{"compound": "MgNiMn2O6", "space_group": "R-3, no. 148", "method": "r2SCAN+U", "net spin moment [μB per atom]": 0.40}
{"compound": "RhSiTe", "space_group": "P21/c, no. 14", "method": "r2SCAN+rVV10", "net spin moment [μB per atom]": 0.00}
{"compound": "Sc3ZrGaSi2Te", "space_group": "Cmcm, no. 63", "method": "r2SCAN", "net spin moment [μB per atom]": 0.00}
{"compound": "Ni5Be2Bi", "space_group": "P4/nmm, no. 129", "method": "r2SCAN", "remark": "the magnetic order is undecided", "maximum local magnetic moment [Bohr magnetons]": 0.25, "spontaneous magnetization [T]": 0.00, "spin polarization ratio at the Fermi energy (absolute value) [%]": 0.00, "energy of the lowest non-ferromagnetic order relative to the ferromagnetic state [meV per magnetic atom]": -1}
{"compound": "TlCd2O2(BO3)", "space_group": "P2/m, no. 10", "system": "(111) facet", "method": "r2SCAN", "IP [eV]": 5.81}
{"compound": "MgBeSiB5", "space_group": "P21/c", "method": "r2SCAN", "crystal density [g cm⁻³]": 2.50, "E_coh [eV/atom]": 5.21}
{"compound": "TiFeSi", "space_group": "Ima2, no. 46", "system": "spin-unpolarized", "method": "r2SCAN+rVV10", "atomic volume [Å^3/atom]": 12.6, "experiment": "TiFeSi (Ima2): volume 13.23 Å³/atom (diffraction)"}
{"compound": "La2CoMnO6", "space_group": "P21/c", "method": "HSE06", "net spin moment [μB per atom]": 0.60, "experiment": "saturation moment per atom 0.568 μB (powder, 5 K, vibrating-sample magnetometry at 5 T)"}
{"compound": "KBaTi4Si8O24", "space_group": "C2/m, no. 12", "method": "r2SCAN", "atomic volume [Å^3/atom]": 12.2}
{"compound": "Ti2NbO3", "space_group": "P4/mmm", "method": "r2SCAN", "atomic volume [Å^3/atom]": 11.6}
{"compound": "HfZr3Sn4O12", "space_group": "P1, no. 1", "method": "G0W0 from r2SCAN (with r2SCAN's spin-orbit coupling added)", "calculated G0W0+SOC direct band gap [eV]": 3.56, "calculated direct QP gap minus fundamental QP gap (G_0W_0, SOC included) [eV]": 0.09}
{"compound": "Rb2MgSiTe2Se2", "space_group": "P21212, no. 18", "system": "(101) facet", "method": "HSE06, as a correction to r2SCAN+rVV10", "ionization potential from the HSE06 hybrid functional [eV]": 4.29, "E_vac − E_C (HSE06) [eV]": 1.58}
{"compound": "Al3H4F5", "space_group": "C2/c, no. 15", "method": "r2SCAN", "bulk elastic modulus [GPa]": 41}
{"compound": "Cs3TeF", "space_group": "Pm-3m, no. 221", "system": "(110) facet", "method": "r2SCAN+rVV10", "depth of the valence band maximum below the vacuum level in semilocal DFT [eV]": 2.27, "semi-local DFT electron affinity (EA) [eV]": -0.47}
{"compound": "Mg2SnTe4", "space_group": "I-4", "system": "compare: mixture", "method": "RPBE", "V_0 (RPBE) [Å^3/atom]": 38.31, "ΔE_f (RPBE) [eV/atom]": -0.547}
{"compound": "LaY2B6", "space_group": "R-3m, no. 166", "system": "(20-25) facet", "method": "r2SCAN", "WF [eV]": 2.58}
{"compound": "Co4Ge5", "space_group": "P-4c2", "method": "r2SCAN", "maximum local magnetic moment [Bohr magnetons]": 0.65, "spontaneous magnetization [T]": 0.00, "spin polarization ratio at the Fermi energy (absolute value) [%]": 14}
{"compound": "CrBO3", "space_group": "Pnma, no. 62", "method": "HSE06", "maximum local magnetic moment [Bohr magnetons]": 2.46, "spontaneous magnetization [T]": 0.00, "energy of the lowest non-ferromagnetic order relative to the ferromagnetic state [meV per magnetic atom]": -2}
{"compound": "VP2O7", "space_group": "P21, no. 4", "method": "r2SCAN+U", "crystal density [g cm⁻³]": 2.97, "energy above the convex hull of competing phases [meV atom⁻¹]": -11}
{"compound": "BeInAl2AsSe4", "space_group": "P1, no. 1", "method": "r2SCAN+rVV10", "bulk elastic modulus [GPa]": 48}
{"compound": "Ag6SnF12", "space_group": "R-3, no. 148", "method": "r2SCAN", "remark": "the magnetic order is undecided", "net spin moment [μB per atom]": 0.11}
{"compound": "(CH4)(S8)2", "space_group": "P-4", "system": "P on S's site", "method": "the study of a defect (r2SCAN+rVV10, along one configuration coordinate)", "acceptor-related photoluminescence bandwidth (room temperature) [eV]": 0.29, "HR factor of the defect": 6.6}
{"compound": "vaterite-type YBO3", "space_group": "C2/c, no. 15", "method": "r2SCAN", "ΔE_f [eV/atom]": -3.38}
{"compound": "SrSc3S4", "space_group": "R-3m, no. 166", "method": "r2SCAN", "shear elastic modulus [GPa]": 55, "tensile modulus [GPa]": 137}
{"compound": "PdCd2In", "space_group": "P63/mmc, no. 194", "method": "r2SCAN", "net spin moment [μB per atom]": 0.00}
{"compound": "AgAl31O48", "space_group": "R3, no. 146", "method": "r2SCAN", "atomic volume [Å^3/atom]": 8.6}
{"compound": "Bi2MoO5Cl2", "space_group": "C2/m", "system": "(001) surface", "method": "r2SCAN+rVV10", "depth of the valence band maximum below the vacuum level in semilocal DFT [eV]": 8.46, "semi-local DFT electron affinity (EA) [eV]": 6.01}
{"compound": "GeSb6Te", "space_group": "Pm, no. 6", "method": "r2SCAN+rVV10", "ΔE_f [eV/atom]": 0.01}
{"compound": "CdZnSeS", "space_group": "Pca21, no. 29", "method": "the study of doping limits (r2SCAN, against HSE06's band edges)", "p-type doping limit above the VBM [eV]": -0.35, "E_C − E_F at the n-type doping limit [eV]": -0.50, "higher of the two doping limits, each measured into the gap from its band edge [eV]": -0.35}
{"compound": "K2CuVSe4", "space_group": "Fddd, no. 70", "system": "(001) facet", "method": "r2SCAN", "IP [eV]": 4.35}
{"compound": "Ca2Cd2ZrSi3O12", "space_group": "I41/acd", "method": "HSE06", "calculated smallest direct band-gap energy E_g,dir [eV]": 4.20}
{"compound": "Sr2LaV2O7", "space_group": "C2/m, no. 12", "method": "r2SCAN", "net spin moment [μB per atom]": 0.00}